hybrid DFT (HSE06) run on Sn2ZrPtS8, two-dimensional crystal finished: CBM depth below vacuum = 5.2 eV
MACE-MPA-0+D3(BJ) (machine-learned potential) run on HfSn3S8 in P-3m1 finished: volume per atom = 22 A^3/atom
DFT (PBEsol) run on InAlO3 in R-3, point defect N_O, 1 in every 24 substituted (remark: doubtful) finished: calculated largest energy gap near the Fermi level = 1.423 eV
PET-MAD-S 1.6 (machine-learned potential) run on Zr3CN2 in I4/mmm finished: softest optical mode frequency at q = 0 (negative if unstable) = 151.5 cm-1
DFT (PBEsol) run on (001)-oriented rock-salt ScN surface in Fm-3m, slab thickness = 6.8 Å (remark: doubtful: the gap is so narrow that the bands may be crossed or inverted) finished: calculated bandgap = 0.0 eV; vs lab value: bulk ScN (Fm-3m): band gap 0.9 eV
PET-OMat-S (machine-learned potential) run on L12 NbZn3 finished: volume per atom = 15 A^3/atom; vs lab value: volume 15.22 Å³/atom (diffraction)
DFT (PBE) run on (11-20)-oriented InGaSb2 surface in P3m1, slab thickness = 6.8 Å finished: mean nearest-neighbor separation = 2.728 Å, slab thickness d between the centres of the outermost atoms = 5.181 Å, shortest interatomic distance d_min = 2.660 Å
DFT (PBE) run on Hf3AlN in Cmcm finished: volume per atom = 17 A^3/atom
DFT (r2SCAN) run on wurtzite CdS in P63mc, (10-10) surface, 10.7 Å film finished: mean nearest-neighbor separation = 2.485 Å, slab thickness d between the centres of the outermost atoms = 8.819 Å, shortest interatomic distance d_min = 2.416 Å
DFT (PBEsol) run on Sn3Ge2Si in P3m1, point defect N_Si, 1 in every 4 substituted (remark: doubtful: it includes the strain energy of another functional's geometry) finished: ΔE_sub = 1.0 eV
DFT (PBE) run on (100)-oriented GeZrO4 surface in Cmmm, slab thickness = 9.8 Å (remark: doubtful: it includes the strain energy of another functional's geometry) finished: γ_surf = 0.8 J/m2
CHGNet 0.3.0 (machine-learned potential) run on olivine LiFeAsO4 (remark: not the ground state) finished: G_Hill = 20.69 GPa, Young's modulus (Voigt–Reuss–Hill average) = 55.54 GPa, ω_max(Γ) of the simulation cell = 779.2 cm-1, Poisson's ratio from the Hill-averaged bulk and shear moduli = 0.342, longitudinal wave velocity of the polycrystalline aggregate = 4.590 km/s, v_t (polycrystal) = 2.248 km/s
DFT (PBEsol) run on (10-10)-oriented BaSr2O3 surface in P-3m1, slab thickness = 6.4 Å finished: γ_surf = 1.3 J/m2
DFT (PBE) run on (111)-oriented PtIn2 surface in Fm-3m, slab thickness = 11.0 Å (remark: doubtful) finished: density of states N(E) averaged over approximately E_F ± 0.2 eV = 0.458 states/eV per atom
DFT (r2SCAN) run on (100)-oriented Ga2Al3Sb5 surface in Imm2, slab thickness = 4.4 Å finished: CBM depth below vacuum = 3.7 eV
PBE+D3(BJ) run on W2MoS5Se in Cm, two-dimensional crystal, 1-layer slab (remark: doubtful) finished: ionisation energy = 5.7 eV
r2SCAN+rVV10 run on WMoS3Te in P3m1, biaxially strained by -1.5% in the ordered crystal's own (0001) plane finished: calculated largest energy gap near the Fermi level = 0.619 eV, calculated gap between the highest occupied and lowest unoccupied levels = 0.619 eV
DFT (r2SCAN) run on (100)-oriented NbTiO4 surface in I-4m2, slab thickness = 7.8 Å finished: electron work function = 3.8 eV
revPBE run on GaInAsSb in R3m, (11-20) surface, 8.8 Å film finished: CBM depth below vacuum = 3.9 eV
DFT (PBEsol) run on Pb3CdSe2Te2 in R3m, Sb substituting for Se (next to 6 Pb), 12.5% Sb finished: lattice constant a = 4.355 Å, lattice constant c = 42.64 Å, average nearest-neighbor distance at the 6-coordinate dopant site = 3.084 Å, ΔV/V (per-atom volumes) = 0.350 %
r2SCAN+D3(BJ) run on Ba3Ac in P63/mmc, neutral point defect V_Ac, supercell of 24 atoms, under barium-rich conditions finished: formation energy E_f = 1.0 eV
PBE0 run on Sc2AlN3 in Cmc21 finished: calculated bandgap = 2.6 eV
DFT (PBE) run on (0001)-oriented NaMo3S3 surface in P63/m, slab thickness = 8.9 Å finished: ionisation energy = 4.4 eV
DFT (PBEsol) run on ZrSiN2O in Cc finished: volume per atom = 15 A^3/atom
DFT (PBEsol) run on (100)-oriented MoMn surface in Cmmm, slab thickness = 10.9 Å finished: total magnetic moment per atom = 0.9 μB per atom
optB86b-vdW run on (11-20)-oriented L11 PtCu surface, slab thickness = 8.2 Å finished: calculated bandgap = 0.0 eV
DFT (PBEsol) run on delafossite CuInO2, neutral point defect In_Cu, 28-atom supercell, elemental reference states finished: formation energy E_f = 0.0 eV
DFT (PBEsol) run on Ba2TiO4 in I4/mmm, (001) surface, 13.5 Å film (remark: doubtful: it includes the strain energy of another functional's geometry) finished: γ_surf = 0.4 J/m2
DFT (PBEsol) run on (100)-oriented ThCr2Si2-type BaFe2As2 surface, slab thickness = 7.8 Å (remark: doubtful) finished: γ_surf = 1.3 J/m2
DFT (PBEsol) run on B19 MgCd finished: density of states N(E) averaged over approximately E_F ± 0.2 eV = 0.345 states/eV per atom
DFT (LDA) run on TiCoNi2Al2 in Amm2, (010) surface, 6.2 Å film finished: electron work function = 4.6 eV
DFT (PBEsol) run on RuIr2NiSi8 in P2/m (remark: doubtful: it includes the strain energy of another functional's geometry) finished: E_form = -0.5 eV atom⁻¹